Computed values

## NiPt [R-3m, rhombohedral], (11-20) in-plane biaxial strain of +1%
HSE06 hybrid DFT results
mean density of states in a window of roughly ±0.2 eV centred on EF: 0.291 states/eV per atom
spin polarisation of the electronic states near the Fermi level: 2.60 %
maximum local spin moment: 1.185 μB
strain energy: 3.413 meV/atom
half-trace of the in-plane stress tensor (compression negative): 4.113 GPa
experiment: unstrained Ni0.5Pt0.5 (alloy, Fm-3m): ordered moment = 0.28 μB (for Ni, magnetic diffuse neutron scattering)

## Nb4C2SiSn [P-6m2], on the lattice of Hf4C2SiSn
r2SCAN meta-GGA results
mean density of states in a window of roughly ±0.2 eV centred on EF: 0.518 states/eV per atom